{"formula": "B4 magnesium selenide", "xc": "PBEsol+D4", "calculated direct band gap [eV]": 2.585, "experimental value": "MgSe (zinc blende, F-43m): band gap = 4.05 eV (300 K)"}
{"formula": "Hg2Zn3Se4Te", "sg": "R3m", "case": "at 8 GPa", "xc": "DFT-r2SCAN", "calculated direct band gap [eV]": 0.291}
{"formula": "rock salt gallium nitride", "sg": "Fm-3m", "case": "-1% uniaxial strain along [001]", "xc": "GLLB-SC", "calculated direct band gap [eV]": 3.278, "experimental value": "unstrained GaN (wurtzite, P63mc): band gap = 3.4 eV (at Γ)"}
{"formula": "ordered CdS0.5Se0.5", "sg": "R3m", "case": "+1.5% biaxial strain in the (0001) plane", "xc": "DFT-HSE06", "calculated direct band gap [eV]": 1.650}
{"formula": "MgBeCd4Se2Te4", "sg": "C2", "case": "-1% uniaxial strain along [010]", "xc": "DFT-PBEsol", "calculated direct band gap [eV]": 0.950}
{"formula": "wurtzite indium arsenide", "sg": "P63mc", "case": "-0.8% uniaxial strain along [0001]", "xc": "GW (G0W0 from HSE06)", "calculated direct band gap [eV]": 0.593, "experimental value": "InAs (wurtzite, P63mc): band gap = 0.44 eV (nanostructure, 300 K, polarized photocurrent spectroscopy)"}
{"formula": "GaAl3B2P6", "sg": "P3m1", "case": "on the lattice of GaAl3B2As6", "xc": "r2SCAN+D3(BJ)", "calculated direct band gap [eV]": 0.952}
{"formula": "ScInGaN3", "sg": "P3m1", "case": "at 6 GPa", "xc": "QSGW", "calculated direct band gap [eV]": 3.400}
{"formula": "Cu2ZrCl6", "sg": "R-3", "xc": "DFT-r2SCAN", "calculated direct band gap [eV]": 1.853}
{"formula": "AgAlS2 (silver aluminium sulfide)", "sg": "Pna21", "case": "at 6 GPa", "xc": "DFT-HSE06", "calculated direct band gap [eV]": 3.498, "experimental value": "AgAlS2 (chalcopyrite, I-42d) at ambient pressure: band gap = 3.13 eV"}
{"formula": "La2Sc3In2N7", "sg": "R3m", "case": "on the lattice of Y2Sc3In2N7", "xc": "RS-DDH+SOC", "calculated direct band gap [eV]": 1.419}
{"formula": "InSiS3", "sg": "P-31m", "case": "-1% biaxial strain in the (0001) plane", "xc": "rVV10", "calculated direct band gap [eV]": 1.718}
{"formula": "cotunnite hafnia", "case": "-2% uniaxial strain along [010]", "xc": "DFT-r2SCAN", "calculated direct band gap [eV]": 3.736, "experimental value": "unstrained HfO2 (phase not stated): smallest direct gap = 5.9 eV"}
{"formula": "NaZn2AlO4", "sg": "I-42m", "xc": "DFT-PBEsol", "calculated direct band gap [eV]": 2.193}
{"formula": "Mg3CdZn2O6", "sg": "P3m1", "xc": "TPSSh", "calculated direct band gap [eV]": 1.415}
{"formula": "ScNaSe2", "sg": "R3m", "xc": "DFT-r2SCAN", "calculated direct band gap [eV]": 2.333}
{"formula": "ordered K0.8Li0.2I", "sg": "R-3m", "xc": "HISS+SOC", "calculated direct band gap [eV]": 4.852}
{"formula": "Ag2GeSeTe2", "sg": "Cmc21", "xc": "HISS+SOC", "calculated direct band gap [eV]": 0.775}
{"formula": "Sr2H4SeS3", "sg": "Cm", "case": "-3% uniaxial strain along [001]", "xc": "GW (G0W0 from r2SCAN)", "calculated direct band gap [eV]": 5.601}
{"formula": "Cd2MgS2Te", "sg": "Imm2", "xc": "DFT-PBEsol", "calculated direct band gap [eV]": 0.995}
{"formula": "MgZnIn4O8", "sg": "F-43m", "case": "-1.5% uniaxial strain along [111]", "xc": "DFT-HSE06", "calculated direct band gap [eV]": 3.261}
{"formula": "ordered Mg0.5Zn0.5Te", "sg": "R3m", "case": "+1.5% biaxial strain in the (0001) plane", "xc": "DFT-HSE06", "calculated direct band gap [eV]": 2.103}
{"formula": "CsLiSnBr4Cl2", "sg": "C2", "xc": "DFT-HSE06", "calculated direct band gap [eV]": 3.420}
{"formula": "ZrGeO4 (zirconium germanate)", "sg": "Cmmm", "case": "-0.75% biaxial strain in the (010) plane", "xc": "DFT-HSE06", "calculated direct band gap [eV]": 3.172}